First-principles data

When open-framework Si (Si24) (Cmcm) is calculated with EDIP (force field) (remark: without LO-TO splitting), the highest-frequency Γ mode without LO–TO splitting is 587 1/cm. Experimentally, Si (diamond cubic, Fd-3m) has a highest zone-centre phonon of 520 cm⁻¹ (single crystal, micro-Raman).
When Ir2SnPb3 (Pn-3m) (+1.5% shear, axes [001] and [110]) is calculated with r²SCAN (remark: doubtful: the k-mesh, or the interpolation on it, may be too coarse; without LO-TO splitting), the highest-frequency Γ mode without LO–TO splitting is 139 1/cm.